Computed values

GGA-PBEsol gives the (210) surface of Ca3Pd2Ga2 (Pbcm) a work function of 3.05 eV.

Boltzmann equation in r2SCAN gives Gd6WO12 (R-3, rhombohedral) a share of the lattice thermal conductivity that is tunnelling between modes at 300 K by the Boltzmann equation in r2SCAN of 11.00 % and a mean width of the phonons, as a share of their frequency, at 300 K by the Boltzmann equation in r2SCAN of 2.60 %.

r²SCAN gives Tc4Al11 (P-1, triclinic) a formation energy of -0.51 eV per atom.

r²SCAN gives FeSn4 (P4/mmm) a calculated band gap of 0.00 eV.

As measured, Al2SiO5 (Pnnm) has a volume of 10.70 Å³/atom (298 K, diffraction). a learned potential, at 300 K with vibrations, on a structure that the potential relaxed and DFT didn't gives Al2SiO5 (Pnnm) a volume at 300 K with vibrations by a learned potential of 10.67 Å³ per atom.

r²SCAN predicts that Sc2OsIr (Fm-3m, cubic) has a volume of 16.4 Å³ per atom.

r²SCAN gives In5As3S3 (Cm, monoclinic) (temperature: 300) a lattice thermal conductivity along c at 300 K by the Boltzmann equation in r2SCAN of 7.28 W/(m K).

HSE predicts that Hf2ZrN4 (Pnma, orthorhombic) has a net magnetic moment of 0.00 μB per atom.

r²SCAN gives Sc3S4 (I4/mmm, tetragonal) a resistivity at 300 K of a square wire 8 nm wide in r2SCAN, with any correction for spin-orbit coupling of 40.4 μΩ cm, a Drude lifetime of the electrons at 300 K in r2SCAN, with any correction for spin-orbit coupling of 14.5 fs, a phonon-limited resistivity at 77 K by Ziman's formula in r2SCAN, with any correction for spin-orbit coupling of 2.23 μΩ cm, a plasma energy in r2SCAN, with any correction for spin-orbit coupling of 3.62 eV, a rise of the phonon-limited resistivity with temperature at 300 K in r2SCAN, with any correction for spin-orbit coupling of 0.401 % per K and a ratio of the highest to the lowest resistivity by direction in r2SCAN, with any correction for spin-orbit coupling of 1.26.

Boltzmann equation in PET-MAD, on a structure that the potential relaxed and DFT didn't gives Cd2SeS (R3m, rhombohedral) (temperature: 300) a share of the lattice thermal conductivity that is tunnelling between modes at 300 K by the Boltzmann equation in a learned potential of 1.04 %, a share of the heat-carrying phonons' scattering that is by four-phonon collisions at 300 K by the Boltzmann equation in a learned potential of 39.4 %, a free path beyond which half of the heat is carried at 300 K by the Boltzmann equation in a learned potential of 156.0 nm, a lattice thermal conductivity along a at 300 K by the Boltzmann equation in a learned potential of 7.28 W/(m K), a lattice thermal conductivity along b at 300 K by the Boltzmann equation in a learned potential of 7.28 W/(m K) and a lattice thermal conductivity along c at 300 K by the Boltzmann equation in a learned potential of 7.59 W/(m K).

r2SCAN+D4 predicts that the (10-17) surface of Sb3AsTe6 (R3m, rhombohedral) has a surface energy of 0.33 J/m².

r2SCAN+rVV10 gives CaCd2Se3 (Imm2, orthorhombic) a lattice thermal conductivity in its best direction at 300 K by the Boltzmann equation in r2SCAN of 2.92 W/(m K).

r²SCAN gives Mn2CrSbO6 (R3, rhombohedral) a bulk modulus of 166 GPa.

r²SCAN predicts that ScNb2C3 (P-3m1, trigonal) has a formation energy of -0.73 eV per atom.

Boltzmann equation in r2SCAN+U gives heterosite iron(III) phosphate (remark: without scattering by spins) a ratio of the best direction's lattice thermal conductivity to the worst's at 300 K by the Boltzmann equation in r2SCAN+U of 1.23, a lattice thermal conductivity in its worst direction at 300 K by the Boltzmann equation in r2SCAN+U of 7.62 W/(m K) and a mean lattice thermal conductivity in r2SCAN+U at 300 K of 8.33 W/(m K).

r2SCAN+rVV10 predicts that AgCuHgGeS4 (I-4) has a volume of 21.1 Å³ per atom.

r2SCAN with the gap of HSE06, with independent particles predicts that yttrium indate (P63cm, hexagonal) has a film's extinction coefficient k at 193 nm of 0.38 and a film's refractive index n at 193 nm of 2.09.

r²SCAN predicts that AuSi (Cmcm, orthorhombic) has a density of 8.49 g/cm³, an energy above competing phases of 3 meV/atom, a cohesive energy of 4.04 eV/atom and a states at Fermi level of 0.04 per eV per atom.

r²SCAN predicts that Ti3GeO8 (Amm2) has a static dielectric constant of 74.0.

HSE gives Ca4PBr5 (C2/m) a calculated band gap of 2.94 eV.

r²SCAN gives Nd5AsSe4 (Immm, orthorhombic) (remark: 4f moments left out) a net magnetic moment of 0.00 μB per atom.

r²SCAN gives the (131) surface of Mn5Fe (Cmmm, orthorhombic) a surface energy of 1.86 J/m².

HSE predicts that Ag4HgGe2S7 (Cc, monoclinic) has a calculated band gap of 1.63 eV.

When Pb(OH)Cl (C2/m) is measured, the density is 6.2 g/cm³ (paralaurionite). rev-vdW-DF2 gives paralaurionite (lead hydroxide chloride) a density of 6.10 g/cm³ and an energy above competing phases of -16 meV/atom.